Simulation summary

PBEsol predicts that tetragonal AgGaS2 (remark: without LO-TO splitting) has a highest optical phonon frequency at Γ of 350 cm⁻¹. When it is measured, the highest zone-centre phonon is 368.3 cm⁻¹ (E(TO) mode).

PBEsol gives Si-I a polycrystalline Poisson's ratio ν (Hill average) of 0.231, an isotropic aggregate VP of 8.700 km/s, a speed of sound (shear waves, polycrystal) of 5.149 km/s and a θD from elastic constants of 624.7 K. In the lab, it shows a Poisson's ratio of 0.279, a longitudinal speed of sound of 8.43 km/s (approximate, anisotropic), a transverse speed of sound of 5.5 km/s and a Debye temperature of 640 K (diamond, 300 K).

LDA gives Hf1 Si1 W1 in P3m1, #156 a basal-plane resistivity scaling figure of merit (ρ0λ) of 14.74 10⁻¹⁶ Ω m² and a ρλ product along [001] of 32.59 10⁻¹⁶ Ω m².

r2SCAN predicts that TiIrAl in I4mm has a C13 of 149.1 GPa, a C33 of 196.9 GPa, a C44 of 110.4 GPa, a polarization-averaged intraband plasma energy of 3.359 eV, an intraband plasma energy for polarisation parallel to the basal plane of 3.045 eV and a Drude ħω_p (c-axis component) of 3.913 eV.

LDA predicts that Mg1 Pb2 S2 Se1 in P-3m1, #164 (same cell size and shape as Pb2CdS2Se) has a calculated lowest direct band-gap energy E_dir of 0.578 eV.

PBEsol predicts that NaCl-type ScSe has a mean atomic volume of 19.7 Å³ per atom. When ScSe (Fm-3m) is measured, the volume is 20.09 Å³/atom (diffraction).

HSE06 gives Se2 Ti1 in Pbcn, #60 a calculated Eg of 0.50 eV. Experiment gives Se2 Ti1 (1T, normal state (1x1x1), P-3m1) a band gap of 0.08 eV (300 K, ARPES).

LDA (VWN) predicts that cubic K3Bi (P = 1 GPa) (remark: doubtful: the gap is so narrow that the bands may be inverted) has a harmonic mean of the directional hole effective masses of 0.157 m0.

HSE06@PBE gives Cd2STe in P-4m2 (+1.5% biaxial strain in the (001) plane, other dimensions held) a calculated lowest direct band-gap energy E_dir of 1.204 eV.

r2SCAN predicts that Ge1 In2 Li1 in Fm-3m, #225 has a density ρ of 5.850 g cm⁻³, a nearest-neighbor distance averaged over all atoms of 3.055 angstrom, a lattice parameter a of 7.054 angstrom and a mean distance d_avg of the 8 nearest atoms from the In site of 3.055 angstrom.

LDA (VWN) predicts that La1 Zn1 in Pm-3m, #221 (biaxially strained by -1.5% in the (110) plane) has a density of states within about 0.2 eV of the Fermi energy of 0.995 states/eV per atom and an average band velocity magnitude at EF of 4.513 10⁵ m/s.

SevenNet-0 (machine-learned potential) gives ordered ZnS0.5Se0.5 in P3m1, #156 (biaxially strained by +1.6% in the (0001) plane) a ΔE vs. the undeformed cell of 4.063 meV atom⁻¹ and an average in-plane stress (tensile positive) of 1.819 GPa.

r2SCAN predicts that α-Al has a θD from elastic constants of 528.4 K. Measurements on it find a Debye temperature of 428 K (low-temperature value).

r2SCAN gives Hf3 N4 V1 in P4/mmm, #123 a magnetization M of 0.28 μ_B/atom.

PBE gives Au1 Ge1 Sc1 in P63mc, #186 (biaxially strained by +1% in the (0001) plane) a ΔE vs. the undeformed cell of 2.744 meV atom⁻¹ and an average in-plane stress (tensile positive) of 2.341 GPa.

r2SCAN predicts that alpha-GeTe (biaxially strained by -2% in the (0001) plane) has a mean atomic volume of 27.5 Å³ per atom. Measurements on unstrained GeTe (Fm-3m) find a volume of 26.81 Å³/atom (diffraction).